GGA-PBE gives BiCs12Sb3 (#221) an E_f of -0.34 eV atom⁻¹.

rev-vdW-DF2 gives Mo3Se5Te (#8) an E_f of -0.60 eV atom⁻¹.

r²SCAN gives zinc-blende BP (remark: doubtful: it includes the strain energy of another functional's geometry) an E_f of -0.48 eV atom⁻¹. Experimentally, BP (F-43m) has a formation enthalpy of -115 kJ/mol, or -0.598 eV per atom (give or take 0.024, from β-rhombohedral boron and white phosphorus, at 298 K, by fluorine combustion calorimetry).

GGA-PBE gives Si6CSn3Ge2 (#8) an E_f of 0.30 eV atom⁻¹.

GGA-PBEsol gives CdZn2Hg3S3Se3 (#157) an E_f of -0.43 eV atom⁻¹.

GGA-PBEsol gives GaCuSTe (#160) an E_f of -0.35 eV atom⁻¹.

WC gives SnSi2CGe2 (#44) (remark: doubtful: it includes the strain energy of another functional's geometry) an E_f of 0.19 eV atom⁻¹.

GGA-PBEsol predicts that Ni3Cs2P2I2 (#42) has an E_f of -0.52 eV atom⁻¹.

MACE-MPA-0+D3(BJ) (machine-learned potential) predicts that LaLuO3 (Pnma) has an E_f of -3.83 eV atom⁻¹.

SevenNet-0 (machine-learned potential) predicts that SnCuO2 (#99) (remark: doubtful: it includes the strain energy of another functional's geometry) has an E_f of -0.89 eV atom⁻¹.

GGA-PBEsol predicts that Hf2ZrTiCu4Si8 (I4mm) (remark: doubtful: it includes the strain energy of another functional's geometry) has an E_f of -0.54 eV atom⁻¹.

GGA-PBEsol gives WMoTa4C2N4 (#8) an E_f of -0.78 eV atom⁻¹.

WC gives PtSn3Se4S4 (#12) (remark: doubtful: it includes the strain energy of another functional's geometry) an E_f of -0.43 eV atom⁻¹.

SevenNet-0 (machine-learned potential) gives a sheet of PtPdBr2Cl2 (remark: doubtful: it relaxed to a cell whose proportions differ from the given one's by over 8%) an E_f of -0.43 eV atom⁻¹.

GGA-PBE predicts that zircon-type ScPO4 (#141) has an E_f of -2.88 eV atom⁻¹.

PET-OMat-S (machine-learned potential) predicts that ordered Ge1.5Si1.5N4 (#9) has an E_f of -0.63 eV atom⁻¹.

AM05 gives W2NbTaSi8 (#2) (remark: doubtful: it includes the strain energy of another functional's geometry) an E_f of -0.55 eV atom⁻¹.

DFT-LDA predicts that ZnZr2 (#139) (remark: doubtful: it includes the strain energy of another functional's geometry) has an E_f of -0.15 eV atom⁻¹.

GGA-PBEsol predicts that Sn2CuAg5 (#25) has an E_f of -0.02 eV atom⁻¹.

PBE+D3 predicts that BiSbI6 (R3) (remark: doubtful: it includes the strain energy of another functional's geometry) has an E_f of -0.71 eV atom⁻¹.

MACE-MPA-0 (machine-learned potential) predicts that a sheet of BiScSb2Se2Te4 has an E_f of -0.52 eV atom⁻¹.

optB88-vdW predicts that ordered W0.5Mo0.5Te2 (#8) (remark: doubtful: it includes the strain energy of another functional's geometry) has an E_f of -0.07 eV atom⁻¹.

PET-OMAD-S (machine-learned potential) predicts that ordered Ba0.25Sr0.75 (#225) has an E_f of 0.00 eV atom⁻¹.

GGA-PBE predicts that Pt4Ni2Ge3 (#38) has an E_f of -0.31 eV atom⁻¹.

r²SCAN gives HfSiO4 (#109) an E_f of -3.14 eV atom⁻¹. In experiments on HfSiO4 (I41/amd), the formation enthalpy is -3.542 eV/atom (powder, 298 K, drop solution calorimetry).

GGA-PBEsol predicts that HgMg5STe2Se3 (#8) has an E_f of -0.93 eV atom⁻¹.

rVV10 gives a sheet of rhombohedral BN (1-layer slab) an E_f of -1.26 eV atom⁻¹.

r²SCAN gives MgZnCl4 (Pc) an E_f of -1.70 eV atom⁻¹.

GGA-PBE gives ordered Sn2.5Ge0.5N4 (#6) (remark: doubtful: it includes the strain energy of another functional's geometry) an E_f of 0.30 eV atom⁻¹.

r²SCAN predicts that a sheet of In2Ga2Te2SeS has an E_f of -0.55 eV atom⁻¹.

PET-MAD-S 1.6 (machine-learned potential) predicts that TiTl2F6 (#164) has an E_f of -3.04 eV atom⁻¹.

r2SCAN+rVV10 predicts that Pt2HfSe2S3Te (#8) (remark: doubtful: it includes the strain energy of another functional's geometry) has an E_f of -0.77 eV atom⁻¹.